Computed values

Within rev-vdW-DF2, H2O4Te (P212121) (-2.25% biaxial strain in the (001) plane) is found to have a volume of 11.1 Å³ per atom. Within BLYP, Al2AsInSr (P3m1) is found to have a volume of 28.3 Å³ per atom. Within PBEsol, MoW3 (P2/m) is found to have a volume of 15.6 Å³ per atom. Within SevenNet-0 (machine-learned potential), Hf2IPSi2 (P4mm) (remark: doubtful: it relaxed to a cell whose proportions differ from the given one's by over 8%) is found to have a volume of 20.6 Å³ per atom. Ga3Ru2 (P63/mmc) was studied in PBE, where its volume equals 16.0 Å³ per atom. Within SevenNet-l3i5 (machine-learned potential), Ge7Si3 (Imm2) is found to have a volume of 22.6 Å³ per atom. Within LDA, S2Zr (P21/c) is found to have a volume of 19.5 Å³ per atom. GaMg2P4V (I-4) (-1% biaxial strain in the (100) plane) was studied in PBEsol, where its volume equals 21.6 Å³ per atom. Ge4Si3Sn (Amm2) (at 1 GPa) was studied in PET-MAD-S 1.6 (machine-learned potential), where its volume equals 22.8 Å³ per atom. In experiments on AlSb (F-43m), the volume is 28.86 Å³/atom (diffraction). Within PBE, AlSb (P4/mmm) is found to have a volume of 22.6 Å³ per atom. As measured, CaF2 (Fm-3m) at ambient pressure has a volume of 13.58 Å³/atom (diffraction). Within PET-OMAD-S+D3(BJ) (machine-learned potential), CaF2 (P42/mnm) (at 2.5 GPa) is found to have a volume of 14.9 Å³ per atom. Cu2SSe (P3m1) was studied in SevenNet-l3i5 (machine-learned potential), where its volume equals 18.3 Å³ per atom. ZrHfCN (R3m) was studied in PET-OMAD-S (machine-learned potential), where its volume equals 12.0 Å³ per atom. MoTi (Cmmm) was studied in EAM (force field) (remark: doubtful: it relaxed to a cell whose proportions differ from the given one's by over 8%), where its volume equals 16.5 Å³ per atom. Within MACE-MPA-0 (machine-learned potential), PPdTe (Cm) (-1% uniaxial strain along [100]) (remark: doubtful: it relaxed to a cell whose proportions differ from the given one's by over 8%) is found to have a volume of 19.9 Å³ per atom. O4SiSn (C2221) (+2.4% uniaxial strain along [100]) was studied in PBE, where its volume equals 17.7 Å³ per atom. Within PBE, Al2As2GaN (P3m1) is found to have a volume of 19.0 Å³ per atom. HfSi2GeO8 (P-1) (at 12 GPa) was studied in r2SCAN, where its volume equals 8.9 Å³ per atom. Within PBEsol, N2NbV (P3m1) is found to have a volume of 11.6 Å³ per atom. Within LDA, GeSi (P3m1) is found to have a volume of 20.9 Å³ per atom. Within PET-OMAD-S (machine-learned potential), VGe2Sb (R3m) (-0.8% biaxial strain in the (0001) plane) is found to have a volume of 19.0 Å³ per atom. Experimentally, Se2W (P63/mmc) has a volume of 20.26 Å³/atom (diffraction). Within rVV10, 2H-Se2W is found to have a volume of 21.4 Å³ per atom. Within PBEsol, TaTiW (Imma) (-2.4% uniaxial strain along [001]) is found to have a volume of 16.5 Å³ per atom. Within PET-OMat-S (machine-learned potential), GeNi3Si3Ta (Pm) is found to have a volume of 13.6 Å³ per atom. Bi2Ni3Sn2 (C2/m) was studied in PBEsol, where its volume equals 18.9 Å³ per atom. Co8TaTi2W (R3m) was studied in EAM (force field), where its volume equals 13.0 Å³ per atom. CrMoN2 (P-3m1) (-0.5% biaxial strain in the (10-10) plane) was studied in PBE (remark: doubtful), where its volume equals 9.1 Å³ per atom. In the lab, unstrained NiTe (P63/mmc) shows a volume of 18.15 Å³/atom (diffraction). Within PBEsol, NiAs-type NiTe (P63/mmc) (-0.5% biaxial strain in the (0001) plane) is found to have a volume of 17.6 Å³ per atom. Within PBE+U, BiK3Mn2O6 (Fddd) is found to have a volume of 15.0 Å³ per atom. Experimentally, AgIn2 (I4/mcm) has a volume of 22.17 Å³/atom (diffraction). AgIn2 (R-3m) was studied in AM05, where its volume equals 22.2 Å³ per atom. Within PBE, MgO4Zn3 (I-42m) is found to have a volume of 12.3 Å³ per atom. Within LDA, Ga4N3P (P-43m) is found to have a volume of 13.0 Å³ per atom.